DFT results

When Hg<sub>2</sub>S<sub>3</sub>Sn<sub>4</sub>Te<sub>3</sub> (Pm) (at 4 GPa) is calculated with HSE, the atomic volume is 27.4 Å3/atom.

We ran GGA-PBEsol on Al<sub>2</sub>AsBP<sub>2</sub> (I-4m2) and found that its atomic volume is 18.0 Å3/atom.

When Al<sub>10</sub>MnMo<sub>2</sub>Ni<sub>2</sub> (Cm) is calculated with GGA-PBE, the atomic volume is 14.9 Å3/atom.

We ran r²SCAN on Al<sub>2</sub>Cu<sub>4</sub>GaInS<sub>8</sub> (Amm2) and found that its atomic volume is 19.0 Å3/atom.

We ran SG4 on FMg<sub>6</sub>NSi<sub>2</sub> (Fm-3m) (+0.8% biaxial strain in the (111) plane) and found that its atomic volume is 15.6 Å3/atom.

We ran GGA-PBEsol on Ag<sub>2</sub>Co<sub>4</sub>MoTi (P-4m2) and found that its atomic volume is 12.7 Å3/atom.

When AgGaTe<sub>2</sub> (I-42d) is calculated with r²SCAN, the atomic volume is 30.6 Å3/atom. In the lab, AgGaTe2 (I-42d) shows a volume of 29.51 Å³/atom (diffraction).

We ran HSE06+D3 on C<sub>5</sub>H<sub>4</sub>N<sub>2</sub>O<sub>3</sub>S<sub>2</sub> (P-1) and found that its atomic volume is 11.2 Å3/atom. Measurements on C5H4N2O3S2 (P-1) find a volume of 11.38 Å³/atom (293 K, diffraction).

We ran PET-OMAD-S (machine-learned potential) on Ge<sub>3</sub>IrLa (I4mm) and found that its atomic volume is 19.5 Å3/atom.

When InKMo<sub>2</sub>O<sub>8</sub> (P-3m1) is calculated with PET-MAD-S 1.6 (machine-learned potential), the atomic volume is 17.8 Å3/atom. When InKMo2O8 (Pnma) is measured, the volume is 15.81 Å³/atom (diffraction).

When Hg<sub>2</sub>MgTe<sub>3</sub> (P-3m1) is calculated with PET-OMAD-S (machine-learned potential), the atomic volume is 26.8 Å3/atom.

We ran MACE-MPA-0 (machine-learned potential) on PbTa5C3Ge3 (P3m1) (remark: doubtful: it relaxed to a cell whose proportions differ from the given one's by over 8%) and found that its atomic volume is 18.1 Å3/atom.

We ran r²SCAN on Br<sub>2</sub>H<sub>4</sub>K<sub>3</sub>Rb<sub>3</sub> (C2) and found that its atomic volume is 30.5 Å3/atom.

When Ag<sub>12</sub>Mn<sub>3</sub>Sc (P4/mmm) is calculated with GGA-PBEsol (remark: not the ground state), the atomic volume is 16.7 Å3/atom.

When CsF<sub>6</sub>Ir (R-3m) (-0.75% uniaxial strain along [0001]) is calculated with MACE-MPA-0 (machine-learned potential), the atomic volume is 20.8 Å3/atom.

When NbRh<sub>5</sub> (Cmmm) (-2.4% biaxial strain in the (010) plane) is calculated with r²SCAN, the atomic volume is 13.9 Å3/atom.